Computed values

orthorhombic Bi2MoO6 (Aea2)
functional: mTASK
calculated band gap: 2.82 eV
measured: Bi2MoO6 (orthorhombic Aurivillius, Pca21): band gap 2.56 eV (powder, UV-vis diffuse reflectance)

monoclinic Y2CrMnO6 (P2_1/c)
functional: hybrid DFT (HSE06)
remark: not the ground state
calculated band gap: 2.35 eV

monoclinic MgV2Cl6 (C2/m)
functional: HSE06+D3(BJ)
remark: not the ground state
calculated band gap: 4.08 eV

rhombohedral NaAgF2 (R-3m), (010) facet, film 9.8 angstroms in thickness
functional: HISS+SOC
calculated band gap: 4.25 eV

orthorhombic In2GaAlPAs3 (Fmm2)
functional: DFT-PBEsol
calculated band gap: 0.45 eV

MoVSe2Te2 (Pm), sheet, 1 layer
functional: v2-sregTM
calculated band gap: 0.00 eV

Nb8Ge (Fmmm), (110) surface, 8.3 Å film
functional: HISS
calculated band gap: 0.00 eV

Ba3PtPd4Au4 (P2)
functional: hybrid DFT (HSE06)
calculated band gap: 0.00 eV

Fr2PtI6, (111) film, about 13 Å thick (on the ordered crystal's own axes), with Cs for the outermost Fr
functional: hybrid DFT (HSE06)
calculated band gap: 1.57 eV

orthorhombic MgCdZnSe3 (Imm2)
functional: SOGGA11-X
calculated band gap: 4.06 eV

AgCu4Al2, thin (100)-oriented layer, ca. 8 Å thick, in the ordered crystal's own setting, outermost Ag sites occupied by Rh
functional: HISS
calculated band gap: 0.00 eV

Ta2NbP3, (10-10) film, about 10 Å thick ({11-20} on the underlying hexagonal axes), with W for the outermost Ta
functional: HISS+SOC
calculated band gap: 0.00 eV

orthorhombic CsRb3Br4F4 (Amm2)
functional: DD-RSH-CAM+SOC
calculated band gap: 5.89 eV

monoclinic Ta4V4Pd (Cm)
functional: r2SCAN+SOC
calculated band gap: 0.00 eV

orthorhombic Ni5Pd3Cu4Sn4 (Pmmm)
functional: r2SCAN+rVV10
calculated band gap: 0.00 eV

CsRbY2Se4 (P-6m2), (11-20) surface, 10.4 Å film
functional: hybrid DFT (HSE06)
calculated band gap: 2.71 eV